DFT results

Q: What does MS2 give for La2PtRhP2 (lanthanum platinum rhodium phosphide) [P-6m2, no. 187]?
A: The electronic density of states near the Fermi level (within about 0.2 eV) is 0.305 states/eV per atom.

Task: estimate the r²SCAN result for LuH2S2Cl [P2_1/m, no. 11] (remark: doubtful).
Answer: hole eff. mass (directional harmonic avg.) 0.853 m_e

Task: estimate the GFN1-xTB (tight binding) result for GeSi8C [R3m, no. 160] ((10-10)-plane biaxial strain: +1.5%, cell clamped out of plane) (remark: doubtful: the gap is so narrow that the bands may be crossed or inverted).
Answer: calculated smallest direct gap 0.022 eV

Q: What does r²SCAN give for Ga2AlN3 (gallium aluminum nitride) [P3m1, no. 156] (+3% axial strain along [0001] at fixed cross-section)?
A: The average nearest-neighbour interatomic distance is 1.938 Å, the shortest bond length from Ga to its first coordination sphere is 1.953 Å and the maximum distance from Ga to its first-shell neighbors is 2.005 Å.

Q: What does r2SCAN+rVV10 give for MgSnSeTe [P6_3mc, no. 186]?
A: The formation energy is -0.72 eV/atom.

Q: What does HSE06 give for IrNi2InC (iridium nickel indium carbide) [P4/mmm, no. 123]?
A: The calculated E_gap is 0.00 eV.

Q: What does PBEsol give for Al2In4AsPSb4 [C2, no. 5] (at p = 2 GPa)?
A: The lowest optical phonon frequency at Γ (imaginary shown as negative) is 32.24 cm-1.

Task: estimate the r²SCAN result for Fe2Co intermetallic [P-3m1, no. 164] (+1.5% (0001) biaxial strain).
Answer: length of lattice vector a 4.069 Å, cell length c 4.890 Å, density 8.082 g/cm^3, average nearest-neighbour interatomic distance 2.445 Å, shortest bond length from Fe to its first coordination sphere 2.444 Å and maximum distance from Fe to its first-shell neighbors 2.489 Å

Task: estimate the SevenNet-0 (machine-learned potential) result for Ba4As2HBr [R-3m, no. 166] (+1.5% (0001) biaxial strain).
Answer: strain energy Es 2.149 meV/atom and average in-plane stress (tensile positive) 0.684 GPa

Task: estimate the LDA result for PtPdNi2 intermetallic [Cmmm, no. 65].
Answer: calculated E_gap 0.00 eV

Q: What does r²SCAN give for alpha-Sn [Fd-3m]?
A: The incompressibility is 43 GPa.
Experiment gives it a bulk modulus of 43 GPa (diamond cubic (alpha)).

Q: What does PET-OMAD-S (machine-learned potential) give for HfPt2Cu [I4/mmm]?
A: The lowest optical phonon frequency at Γ (imaginary shown as negative) is 114.0 cm-1.

Task: estimate the LDA result for Ti2NiAu [P4mm] (+1.2% biaxial strain in the (100) plane).
Answer: electronic density of states near the Fermi level (within about 0.2 eV) 0.712 states/eV per atom, avg. Fermi velocity vF 3.023 10⁵ m/s, strain energy Es 2.501 meV/atom and average in-plane stress (tensile positive) 2.335 GPa

Q: What does HSE06 give for FeB-type ZrGe?
A: The electronic density of states near the Fermi level (within about 0.2 eV) is 0.171 states/eV per atom.

Task: estimate the PBEsol result for InSe (indium selenide) [Pnnm, no. 58].
Answer: isotropic shear modulus μ (Hill approximation) 19.15 GPa, E_Hill 48.16 GPa, VRH Poisson's ratio 0.258, longitudinal wave velocity of the polycrystalline aggregate 3.049 km s⁻¹ and S-wave velocity of the polycrystalline material 1.743 km s⁻¹

Q: What does LDA (VWN) give for MgTiNi2 intermetallic [Fm-3m, no. 225]?
A: The electronic density of states near the Fermi level (within about 0.2 eV) is 0.822 states/eV per atom and the avg. Fermi velocity vF is 3.801 10⁵ m/s.

Q: What does HSE06 give for Ta2K3SbO9 [P-3m1, no. 164]?
A: The calculated smallest direct gap is 4.748 eV.

Q: What does r²SCAN give for HgZn2Se2Te [Cm, no. 8]?
A: The formation energy is -0.52 eV/atom.

Task: estimate the r2SCAN+D3(BJ) result for SiO2 [I-4, no. 82] (remark: without LO-TO splitting).
Answer: maximum zone-center phonon frequency (no LO-TO splitting) 1186 cm-1
Experimentally, SiO2 (P42/mnm) has a highest zone-centre phonon of 966.2 cm⁻¹ (Raman).

Task: estimate the PBEsol+DMFT result for Ti3AlN4 (titanium aluminum nitride) [Pm-3m, no. 221].
Answer: max. long-lived d moment (PM state) 0.092 Bohr magnetons, largest instantaneous d-shell magnetic moment 1.426 Bohr magnetons and mass enhancement m*/m 1.224

Task: estimate the SG4 result for PdSn intermetallic [P6_3/mmc, no. 194] (at the lattice parameters of AuSn).
Answer: electronic density of states near the Fermi level (within about 0.2 eV) 0.511 states/eV per atom and avg. Fermi velocity vF 8.064 10⁵ m/s

Q: What does M05 give for SiGe [P-3m1, no. 164] (+0.75% (0001) biaxial strain)?
A: The calculated E_gap is 1.58 eV.
Measurements on Si0.5Ge0.5 (alloy, amorphous) find an optical gap of 1.45 eV (film, hydrogenated a-Si,Ge:H, about 50 at.% Ge, glow discharge, Tauc plot).

Task: estimate the r2SCAN+D3(BJ)-ATM result for tetragonal SrZrO3 [I4/mcm].
Answer: mean high-frequency relative permittivity 4.246, direction-averaged n(0) 2.061 and birefringence Δn (ne − no) 0.027

Task: estimate the optB88-vdW+SOC result for CoMoN2 (cobalt molybdenum nitride) [P6_3/mmc, no. 194].
Answer: calculated E_gap 0.00 eV